First-principles data

Within HSE06@PBE, zinc-blende AlP (F-43m) is found to have a calculated widest gap near the Fermi level of 2.301 eV and a calculated gap between filled and empty levels of 2.301 eV. Measurements on AlP (F-43m) find a band gap of 2.45 eV (300 K). zinc blende CdSe was studied in bond-order (force field), where its bulk modulus equals 52 GPa. In experiments on CdSe (P63mc), the bulk modulus is 53.2 GPa (ultrasonics). Within vdW-DF-cx, InGaAl2O6 (R3, no. 146) (remark: doubtful) is found to have a hole mass (harmonic mean over directions) of 2.027 m_e. RuFe(110) (Pm-3m, no. 221) (d_slab = 6.3 Å) was studied in PBE, where its density of states within about 0.2 eV of the Fermi level equals 1.384 states/eV per atom, its spin polarisation near the Fermi level equals 6.18 % and its largest spin moment on one atom equals 2.842 μB. Within PBE, the (100) surface of YNi2Ge2 (I4/mmm) (6.1 Å film) (remark: doubtful) is found to have a density of states within about 0.2 eV of the Fermi level of 0.728 states/eV per atom. Within PBE+D3(BJ), Sb2Se2Te (R3m, no. 160) (+3% biaxial strain in the (0001) plane) is found to have a lattice constant a of 4.230 Å and a lattice constant c of 27.88 Å. In the lab, unstrained Sb2Se2Te (R3m) shows a = 4.112, c = 29.495 Å (diffraction). MgAg2SiTe4 (C2, no. 5) was studied in PBEsol, where its volume equals 30.2 Å³ per atom. Within PBE+D3(BJ), In2GaAlO6 (R3) is found to have a formation energy of -2.04 eV per atom. Within r2SCAN+D3(BJ), HfRh3 (Pm-3m) is found to have a density of states within about 0.2 eV of the Fermi level of 0.795 states/eV per atom and a mean Fermi velocity of 4.712 10⁵ m/s. GeSb2SeTe3 (R3m) was studied in rev-vdW-DF2, where its lattice constant a equals 4.222 Å, its lattice constant c equals 40.68 Å, its density equals 6.170 g/cm³, its mean distance to the nearest neighbour equals 2.956 Å and its mean spacing of the layers equals 13.56 Å. A neutral Al vacancy in D019 YAl3 (P63/mmc) (24-atom cell, Al-rich) was studied in LAK (remark: doubtful: it includes the strain energy of another functional's geometry), where its formation energy equals 1.76 eV. Al4PAs2Sb(11-20) (P3m1, no. 156) (d_slab = 10.2 Å) was studied in PET-MAD-S 1.6 (machine-learned potential), where its surface energy equals 0.65 J/m².